Simulation summary

In the lab, NbLaO4 (C2/c) shows an optical gap of 4.35 eV (from a fit that allows for excitons, at an unstated temperature, by diffuse reflectance, on a powder). Calculations on a Ge dopant on a Nb site in scheelite NbLaO4 (1 in every 8 substituted) with DD-RSH-CAM yield a theoretical widest band gap in the vicinity of the Fermi level of 5.320 eV, a theoretical energy gap between occupied and unoccupied states of 1.119 eV, a total spin moment m_s of the cell of 1 μB and a largest single-site spin moment (m_max) of 0.249 μB.

Calculations on the (001) surface of Ti4W (P21/m) (13.8 Å film) with DFT-HSE06 yield a theoretical energy band gap of 0.00 eV.

Calculations on a neutral Al-site vacancy (site 3 of 6) in Al6GaP4As3 (No. 160) (42-site supercell) with DFT-r2SCAN yield a total spin moment m_s of the cell of 3 μB and a largest single-site spin moment (m_max) of 0.403 μB.

With r2SCAN+D3(BJ), we obtain for a neutral Se-site vacancy (site 2 of 5) in Sn2Hf3Se5Te5 (No. 1) (pure-element reservoirs, 30-atom supercell) a formation enthalpy of 1.05 eV.